First-principles data

1. InGe2SbS5, free-standing 2D crystal: DFT (PBEsol) (remark: doubtful) E_vac − E_CBM 5.3 eV
2. Y5Si3 (P63/mcm), -1.5% uniaxial strain along [0001], other dimensions held: DFT (r2SCAN) density of states within about 0.4 eV of the Fermi energy 0.558 states/eV per atom, strain energy per atom 2.198 meV atom⁻¹, uniaxial stress (tension positive) -1.944 GPa
3. C14 Laves phase NbFe2 (#194), +2% (0001) biaxial strain: RPBE net spin moment 1.0 μB/atom
4. SnGeO2 (#129), +1.6% (001) biaxial strain: rev-vdW-DF2 average electron effective mass 0.29 m_e
5. Ti9Nb (#187): PET-MAD-S 1.6 (machine-learned potential) volume 18 Å^3/atom
6. Zn2SeTe (P3m1), at 2 GPa: Stillinger-Weber (force field) (remark: without LO-TO splitting) ω_max(Γ) 322 cm-1
7. Mg4CdZnO6 (P2/m), at 12 GPa: DFT (PBEsol) static dielectric constant ε0 12
8. NiAuSn6Bi2 (#5), -2.25% (010) biaxial strain: r²SCAN+rVV10 density of states within about 0.2 eV of the Fermi energy 0.405 states/eV per atom
9. ZrWN (#156), lattice parameters set to ZrWC values: DFT (PBE) density of states within about 0.2 eV of the Fermi energy 0.408 states/eV per atom, mean magnitude of the group velocity on the Fermi surface 5.568 10⁵ m/s, intraband plasma frequency ωp (isotropic average) 5.008 eV, bare in-plane plasma frequency ωp,ab 4.759 eV, ωp ∥ c 5.473 eV, ρ0λ averaged over transport directions 11.76 10⁻¹⁶ Ω m²
10. rock-salt ZnO (Fm-3m), -3% biaxial strain in the (110) plane: GW (G0W0 from PBE) theoretical smallest direct gap 2.959 eV [measured: unstrained ZnO (P63mc): band gap = 3.2 eV (300 K)]
11. SnBiInTe4, free-standing 2D crystal: HSE06@PBE theoretical smallest direct gap 1.009 eV
12. Ti5CoSb3 (#193): DFT (PBE) net spin moment 0.0 μB/atom
13. Rb2O6IBr (#8): MACE-MPA-0 (machine-learned potential) softest optical mode frequency at q = 0 (negative if unstable) 45.93 cm-1
14. GaBP2 (P-4m2): DFT (PBE) hole effective mass mh* harmonically averaged over directions 0.245 m_e, G_Hill 82.02 GPa, VRH Young's modulus 196.6 GPa, c11 222.1 GPa, c12 30.35 GPa
15. CaBi2 (#63): WC density of states within about 0.2 eV of the Fermi energy 0.396 states/eV per atom
16. AlN (aluminum nitride) (#194): r²SCAN+rVV10 crystal density 2.230 g/cm³, mean distance to the closest neighbouring atom 1.792 Å, lattice parameter a 3.104 Å, cell parameter along the c axis 7.317 Å, ⟨d⟩ from the Al site to its 3 NNs 1.792 Å [measured: AlN (P63mc): density = 3.3 g/cm³ (ceramic, 99% purity); AlN (graphite-like (g-AlN), P63/mmc): a = 3.08 Å (film, few-monolayer epitaxial layer on nitrided Si(111))]
17. K4ZnP2 (C2221), +4.5% biaxial strain in the (001) plane, other dimensions held: TPSS (remark: doubtful) hole effective mass mh* harmonically averaged over directions 1.478 m_e
18. zincblende cadmium(II) oxide, +1% (110) biaxial strain: DFT (LDA) (remark: without LO-TO splitting) ω_max(Γ) 354 cm-1 [measured: unstrained CdO (rocksalt, Fm-3m): highest zone-centre phonon = 262 cm⁻¹ (infrared measurements)]
19. InVP2Br2 (P-6m2), -0.5% biaxial strain in the (0001) plane: DFT (LDA) density of states within about 0.2 eV of the Fermi energy 0.569 states/eV per atom, strain energy per atom 0.469 meV atom⁻¹, mean in-plane stress σ∥ (positive = tensile) -0.687 GPa
20. chalcopyrite ZnSiAs2 (I-42d): PET-OMAD-S (machine-learned potential) G_Hill 43.70 GPa, VRH Young's modulus 108.8 GPa, c11 111.1 GPa, c12 50.94 GPa, c13 52.00 GPa, c33 108.5 GPa
21. VPt3Se8 (#10): PBE+D3(BJ) crystal density 8.771 g/cm³, mean distance to the closest neighbouring atom 2.518 Å, lattice parameter a 5.071 Å, lattice parameter b 3.685 Å, cell parameter along the c axis 12.85 Å, ∠(a, c) of the conventional cell 90.34 °
22. MoSeTe, free-standing 2D crystal, under an in-plane biaxial strain of +2.4%: MACE-MPA-0 (machine-learned potential) softest optical mode frequency at q = 0 (negative if unstable) 124.3 cm-1
23. W3MoSe8 (#44), -1% (010) biaxial strain: PBE+D3(BJ) lattice parameter a 3.248 Å, lattice parameter b 25.64 Å, cell parameter along the c axis 5.625 Å, crystal density 9.068 g/cm³, mean distance to the closest neighbouring atom 2.528 Å, shortest W–X distance (X in the first shell) 2.524 Å
24. Bi2Se3 (bismuth(III) selenide) (#62): MACE-MPA-0+D3(BJ) (machine-learned potential) volume 28 Å^3/atom [measured: volume = 28.11 Å³/atom (diffraction)]
25. Rh (rhodium metal): DFT (LDA) density of states within about 0.2 eV of the Fermi energy 1.223 states/eV per atom, mean magnitude of the group velocity on the Fermi surface 6.407 10⁵ m/s, G_Hill 184.0 GPa, VRH Young's modulus 462.8 GPa, c11 503.2 GPa, c12 226.2 GPa [measured: shear modulus = 154.2 GPa (single crystal, Voigt average of elastic constants measured at room temperature), Young's modulus = 372 GPa (298 K), C11 = 413 GPa (fcc, 300 K), C12 = 194 GPa (single crystal)]
26. Ni4AgCuIn2 (#6): AM05 theoretical energy gap 0.0 eV
27. Y2PdInSn4 (#123): PET-OMat-S (machine-learned potential) enthalpy of formation -0.6 eV per atom
28. BaSrZr2O6 (#25), (001) biaxial strain, ε∥ = +1.5%, ε⊥ = 0: MACE-MPA-0 (machine-learned potential) strain energy per atom 7.364 meV atom⁻¹, mean in-plane stress σ∥ (positive = tensile) 4.979 GPa
29. B2 TiPt (#221): DFT (PBE) volume 16 Å^3/atom [measured: volume = 16.26 Å³/atom (diffraction)]
30. zincblende SiGe (#216): DFT (LDA) theoretical energy gap 0.5 eV [measured: Si0.5Ge0.5 (alloy, amorphous): optical gap = 1.45 eV (film, hydrogenated a-Si,Ge:H, about 50 at.% Ge, glow discharge, Tauc plot)]
31. Mn5SnGe2 (#55): DFT (PBE) lattice parameter a 5.514 Å, lattice parameter b 11.06 Å, cell parameter along the c axis 3.667 Å
32. ZrTaCN (P3m1), -0.5% biaxial strain in the (0001) plane: DFT (PBEsol) density of states within about 0.2 eV of the Fermi energy 0.224 states/eV per atom, mean magnitude of the group velocity on the Fermi surface 5.373 10⁵ m/s